First-principles data

DFT-r2SCAN gives Tm2O3 (R-3c) (temperature: 300) a κL along c at 300 K (r2SCAN-BTE) of 14.39 W/mK. In the lab, Tm2O3 (Ia-3) shows a thermal conductivity of 9.64 W/(m K) (300 K). DFT-r2SCAN predicts that LaCdPO (P4/nmm) (temperature: 300) has a κL along c at 300 K (r2SCAN-BTE) of 2.92 W/mK. DFT-r2SCAN predicts that cristobalite-type BPO₄ (temperature: 300) has a κL along c at 300 K (r2SCAN-BTE) of 49.10 W/mK. DFT-r2SCAN predicts that NdBiTeO₆ (P2₁2₁2₁) (temperature: 300) has a κL along c at 300 K (r2SCAN-BTE) of 1.89 W/mK. r2SCAN+rVV10 predicts that K2ZnV2O7 (P-421m) (temperature: 300) has a κL along c at 300 K (r2SCAN-BTE) of 0.67 W/mK. DFT-r2SCAN gives LaSmO2Te (I4mm) (temperature: 300) a κL along c at 300 K (r2SCAN-BTE) of 3.26 W/mK and a κL(isotopically pure)/κL(natural) − 1 (r2SCAN, 300 K) of 2.3 %. DFT-r2SCAN predicts that GeSiB7As7 (Pmm2) (temperature: 300) has a κL along c at 300 K (r2SCAN-BTE) of 101.71 W/mK and a κL(isotopically pure)/κL(natural) − 1 (r2SCAN, 300 K) of 18.1 %. DFT-r2SCAN gives YbYHf2Si8C3N11 (P1) (temperature: 300) a κL along c at 300 K (r2SCAN-BTE) of 2.10 W/mK. DFT-r2SCAN gives CsHgGaSe₃ (C2/c) (temperature: 300) a κL along c at 300 K (r2SCAN-BTE) of 0.27 W/mK. r2SCAN+rVV10 predicts that ZnBeTe2 (R3m) (temperature: 300) has a κL along c at 300 K (r2SCAN-BTE) of 19.69 W/mK and an isotope effect P = κ_pure/κ_nat − 1 on the lattice thermal conductivity at 300 K in vdW-corrected r2SCAN of 8.3 %. DFT-r2SCAN gives NaLiBa2B2S6 (P21/c) (temperature: 300) a κL along c at 300 K (r2SCAN-BTE) of 0.73 W/mK. DFT-r2SCAN gives delafossite CuAlO₂ (R3̄m) (temperature: 300) a κL along c at 300 K (r2SCAN-BTE) of 75.89 W/mK. When it is measured, the thermal conductivity is 3.5 W/(m K) (delafossite, 298 K). DFT-r2SCAN gives thortveitite (Sc₂Si₂O₇) (C2/m) (temperature: 300) a κL along c at 300 K (r2SCAN-BTE) of 10.61 W/mK. In the lab, it shows a thermal conductivity of 9.3 W/(m K) (polycrystal, 295 K, steady-state thermoreflectance). DFT-r2SCAN gives SbAs₃O₆ (P2₁3) (temperature: 300) a κL along c at 300 K (r2SCAN-BTE) of 0.38 W/mK. DFT-r2SCAN predicts that NaTi3W2Fe2Co3As6 (P3m1) (temperature: 300) has a κL along c at 300 K (r2SCAN-BTE) of 1.00 W/mK. DFT-r2SCAN predicts that Ti4O5N2 (P-1) (temperature: 300) has a κL along c at 300 K (r2SCAN-BTE) of 3.13 W/mK. r2SCAN+rVV10 predicts that MgS (F4̄3m) (temperature: 300, grain: 20) has a κL along c at 300 K (r2SCAN-BTE) of 42.03 W/mK. r2SCAN+rVV10 predicts that HgIn₂Se₄ (P4̄2m) (temperature: 300) has a κL along c at 300 K (r2SCAN-BTE) of 1.48 W/mK. r2SCAN+rVV10 gives Tl₂CdSiTe₄ (I4̄2m) (temperature: 300) a κL along c at 300 K (r2SCAN-BTE) of 0.66 W/mK. DFT-r2SCAN gives Na2CaCrRe2B9P15 (Cm) (temperature: 300) a κL along c at 300 K (r2SCAN-BTE) of 4.55 W/mK. r2SCAN+rVV10 predicts that Ag₂ZnGeTe₄ (I4̄) (temperature: 300) has a κL along c at 300 K (r2SCAN-BTE) of 1.15 W/mK. DFT-r2SCAN gives Mg₂TiO₃ (P6₃/mmc) (temperature: 300) a κL along c at 300 K (r2SCAN-BTE) of 25.90 W/mK and a κL(isotopically pure)/κL(natural) − 1 (r2SCAN, 300 K) of 19.2 %. r2SCAN+rVV10 gives Be₂TeSe (P4̄m2) (temperature: 300) a κL along c at 300 K (r2SCAN-BTE) of 41.29 W/mK. DFT-r2SCAN predicts that PdGe3O8 (Cmmm) (temperature: 300) has a κL along c at 300 K (r2SCAN-BTE) of 52.75 W/mK. r2SCAN+rVV10 gives Zn₂InAsSe₂ (Imm2) (temperature: 300) a κL along c at 300 K (r2SCAN-BTE) of 9.84 W/mK. r2SCAN+rVV10 predicts that Sn₃TeSe₂ (Pnma) (temperature: 300) has a κL along c at 300 K (r2SCAN-BTE) of 0.93 W/mK. DFT-r2SCAN predicts that BaCaMgWN₄ (P2₁/c) (temperature: 300) has a κL along c at 300 K (r2SCAN-BTE) of 2.90 W/mK. r2SCAN+rVV10 gives PbSnGeTe3 (Cm) (temperature: 300) a κL along c at 300 K (r2SCAN-BTE) of 1.09 W/mK. DFT-r2SCAN gives Ba₆Mg₁₁F₃₄ (P1̄) (temperature: 300) a κL along c at 300 K (r2SCAN-BTE) of 1.82 W/mK. DFT-r2SCAN gives CuHg2AlTe4 (I-42m) (temperature: 300) a κL along c at 300 K (r2SCAN-BTE) of 1.02 W/mK. DFT-r2SCAN gives wurtzite AlSb (P63mc) (temperature: 300) a κL along c at 300 K (r2SCAN-BTE) of 48.91 W/mK. In experiments on AlSb (cubic, F-43m), the thermal conductivity is 0.57 W/(cm K), or 57 W/(m K) (300 K). r2SCAN+rVV10 gives MgCd2As2 (I41/acd) (temperature: 300) a κL along c at 300 K (r2SCAN-BTE) of 0.70 W/mK.